Within PW91, a nanosheet of GeSe (germanium selenide) is found to have a directionally averaged hole effective mass (harmonic mean) of 0.213 m_0.
rock-salt SrO (Fm-3m) was studied in r2SCAN+D3(BJ), where its G_Hill equals 61.49 GPa, its E_VRH equals 152.1 GPa, its elastic constant C11 equals 194.2 GPa, its elastic constant C12 equals 47.56 GPa and its elastic constant C44 equals 54.65 GPa. As measured, it has a shear modulus of 59 GPa (cubic, 293 K, polycrystal average from single-crystal data), a Young's modulus of 143 GPa (cubic, polycrystal, 293 K), a C11 of 172.6 GPa (single crystal, 200 K), a C12 of 46 GPa (298 K) and a C44 of 56 GPa (single crystal, single-crystal ultrasonics).
Within HSE06@PBE, tetragonal HfZrSi2O8 (I-4m2) is found to have a calculated Eg of 6.82 eV.
La2GeBr2 (R-3m) was studied in DFT-LDA, where its K0 equals 29 GPa.
Within DFT (PBE), PdNiSi2 (Pmn21) (-1% biaxial strain in the (010) plane) is found to have a calculated Eg of 0.00 eV.
Within GFN1-xTB (tight binding), BAs (P63/mmc) (at 3 GPa) is found to have a calculated Eg of 0.00 eV. In experiments on BAs (cubic (zinc blende), F-43m) at ambient pressure, the band gap is 1.82 eV (single crystal, 300 K, UV-visible absorption).
hexagonal SbVSe4 (P-6m2) was studied in r2SCAN+rVV10, where its net spin moment equals 0.17 μB per atom.
tetragonal MnAu2 (I4/mmm) was studied in DFT (PBE) (remark: without LO-TO splitting), where its highest optical phonon frequency at Γ equals 174 cm-1.
Within DFT-LDA, tetragonal CuInSi (I4mm) is found to have a formation energy of 0.25 eV/atom.
tetragonal TlGaSb2 (P-4m2) was studied in vdW-DF-cx, where its elastic constant C44 equals 20.61 GPa, its Poisson's ratio (Voigt–Reuss–Hill average) equals 0.305, its polycrystalline longitudinal elastic wave velocity vl equals 3.112 km s⁻¹, its transverse acoustic velocity vT in polycrystalline form equals 1.647 km s⁻¹ and its Debye temperature derived from elastic moduli equals 169.8 K.
Within hybrid DFT (HSE06), monoclinic SiGeO4 (P21) is found to have a calculated Eg (direct) of 6.220 eV.
Within DFT (PBE), orthorhombic Ca2SnO4 (calcium orthostannate) (Pbam) ([001] axis strained uniaxially by -0.5%) is found to have a calculated Eg of 2.78 eV. Measurements on unstrained Ca2SnO4 (Pbam) find a band gap of 5.05 eV.